Computed values

Formula, Space group, System, Functional, Remark, Result, expt.
AuScS2, "R-3m, No. 166", -, derived from a search for surface states (r2SCAN), -, share of the crystal's semilocal gap that the face keeps 100 %, -
ordered Mg0.8Hg0.2S, "R3m, No. 160", -, r2SCAN, -, density 3.27 g/cm³; energy above competing phases 36 meV/atom; cohesive energy 3.55 eV/atom, -
C40 CrSi2, P6222, "(0001) surface, no spin", LDA, -, work function 4.49 eV, CrSi2 (P6222): work function = 3.7 eV
Ba5Ga4Se10(111), "Cmme, No. 67", -, r2SCAN, perhaps lowered by a distortion, surface energy 0.38 J/m², -
Dy2InTe, Cmcm, "neutral Te vacancy, Te-rich", r2SCAN+rVV10, -, formation energy 4.40 eV, -
LaPtSn, P-62m, -, r2SCAN+rVV10, -, density 10.63 g/cm³; energy above competing phases -77 meV/atom; cohesive energy 5.78 eV/atom; states at Fermi level 0.26 per eV per atom, -
Y2Ag7, "Cmcm, No. 63", -, r2SCAN, -, formation energy -0.22 eV per atom, -
La4Au2O, "Cmce, No. 64", -, r2SCAN, -, bulk modulus 68 GPa, -
BiSnO2Cl, "Cmcm, No. 63", -, r2SCAN+rVV10, -, bulk modulus 63 GPa, -
Fe3SnSi, "R-3m, No. 166", -, r2SCAN, -, density 7.13 g/cm³; energy above competing phases 121 meV/atom; cohesive energy 4.44 eV/atom; states at Fermi level 0.42 per eV per atom, -
C49 HfSi2, Cmcm, (131) surface, r2SCAN, -, surface energy 1.60 J/m², -
Cu2MgO4, I41/a, -, "the study of doping limits (r2SCAN, against HSE06's band edges)", -, p-type doping limit above the valence-band top 0.55 eV; n-type doping limit below the conduction-band bottom -1.08 eV; lower doping limit -1.08 eV, -
MnHf15O32, "P1, No. 1", -, HSE06, -, calculated band gap 3.38 eV, -
Mg2ScTaO6, "R3, No. 146", -, HSE06, -, calculated band gap 6.11 eV, -
Nb2Pd3Se8, "Pbam, No. 55", -, r2SCAN, -, electronic permittivity by r2SCAN 14.57, -
ThFe4Al8, "I4/mmm, No. 139", -, r2SCAN, -, largest atomic moment 2.13 μB; magnetisation 0.00 T; size of the spin polarisation at Fermi level 0.00 %; lead of parallel spins over the best other order -20 meV per magnetic atom, "ordered moment = 1 μB (powder, for Fe, 1.5 K, neutron diffraction)"
Pm2TlTe, Cmcm, -, r2SCAN+rVV10, -, density 8.47 g/cm³; energy above competing phases -2 meV/atom; states at Fermi level 0.49 per eV per atom, -
Li6HfZr2N6, "P-31m, No. 162", -, r2SCAN, -, volume 10.0 Å³ per atom, -
WMo7Br16Cl8, "Cm, No. 8", -, r2SCAN+U+rVV10, -, largest atomic moment 2.12 μB; magnetisation 0.00 T; lead of parallel spins over the best other order -140 meV per magnetic atom, -
YFe2Al, "P6_3/mmc, No. 194", -, r2SCAN, -, mean surface energy of the equilibrium shape 1.63 J/m²; share of the equilibrium shape on its main form of face 33 %; flatness of the equilibrium shape 1; elongation of the equilibrium shape 1.051; sphericity of the equilibrium shape 0.97; formation energy of a 5 nm particle 0.020 eV per atom, -
TlVO3, Pbcm, -, HSE06, -, volume 17.6 Å³ per atom, -
Cs3Bi2I6Br3, "P-3m1, No. 164", -, r2SCAN+rVV10, -, density 4.95 g/cm³; energy above competing phases 5 meV/atom; cohesive energy 2.66 eV/atom, -
CsErFeSe3(011), "Cmcm, No. 63", -, r2SCAN, -, surface energy 0.38 J/m², -
HgSnS3, "P2_1/m, No. 11", -, r2SCAN, -, magnetic moment 0.00 μB per atom, -